| formula | space group | system | functional | volume per atom [Å³/atom] | experiment |
|---|---|---|---|---|---|
| KAg2PSe4 | I-42m, #121 | - | CAM-B3LYP+SOC | 27.4 | - |
| Sr2RuGa | R3m, #160 | +0.75% biaxial strain in the (0001) plane | HSE06 | 33.4 | - |
| LuLiSTe | R-3m, #166 | - | LDA | 22.6 | - |
| Cd2MgSeTe2 | C2, #5 | - | GGA-PBEsol | 27.0 | - |
| fluorite-type PtAl2 | Fm-3m | - | EAM (force field) | 16.9 | volume 17.20 Å³/atom (diffraction) |
| ScGe2SbSe2S3 | Cm, #8 | - | HSE06 | 24.6 | - |
| Li4Cl3Br | Pm-3m, #221 | -1.2% biaxial strain in the (001) plane | WC | 17.1 | - |
| FePt2Ni | P4/mmm | - | SevenNet-l3i5 (machine-learned potential) | 13.8 | - |